alpha-alumina; AFQMC on the volume (with the RPA's size correction); volume from auxiliary-field quantum Monte Carlo 8.58 A^3/atom; ΔV/V (AFQMC − DFT) 0.9 %; B$_{AFQMC}$ 249 GPa; vs experimental value: volume = 8.47 Å³/atom (300 K, diffraction), bulk modulus = 253 GPa (corundum, adiabatic)
cupric oxide (CuO) (C2/c); r2SCAN+U+rVV10; calculated min. direct gap 1.67 eV
SnTi$_{2}$O$_{5}$ (P2$_{1}$/m); r2SCAN+rVV10; net magnetic moment μ 0.00 μB per atom
TiZn$_{2}$Te$_{4}$ (P4/mmm); r2SCAN+rVV10; maximum atomic magnetic moment μ$_{max}$ 0.68 μ_B; volume magnetization μ$_{0M}$ 0.05 T; magnitude of the spin polarisation of the Fermi-level density of states 44 %; energy of the lowest non-ferromagnetic order relative to the ferromagnetic state 4 meV per magnetic atom
Ni$_{3}$KTeO$_{8}$ (R-3); r2SCAN+U; ρ$_{calc}$ 4.09 g/cc; ΔE vs. competing phases 55 meV atom⁻¹
Ti$_{2}$FeCsO$_{6}$ (Immm); r2SCAN+U+rVV10; formation enthalpy -2.73 eV atom⁻¹
Ca2TaWO6 (P21/c), (010) surface; r²SCAN; specific surface energy 1.44 J/m²
copper zirconate (CuZrO$_{3}$) (P2$_{1}$); r²SCAN; calculated band gap 1.10 eV
BePdCo (I4mm); r²SCAN; maximum atomic magnetic moment μ$_{max}$ 1.72 μ_B; volume magnetization μ$_{0M}$ 0.58 T; magnitude of the spin polarisation of the Fermi-level density of states 13 %; energy of the lowest non-ferromagnetic order relative to the ferromagnetic state 50 meV per magnetic atom
Cu4MnFeO6 (Cm); r2SCAN+U; shear modulus G 41 GPa; elastic modulus 110 GPa
VBSeS$_{3}$ (C2/m); r2SCAN+rVV10; V/N 18.4 A^3/atom
AlMnSi$_{2}$ (Cmcm); r²SCAN; formation enthalpy -0.03 eV atom⁻¹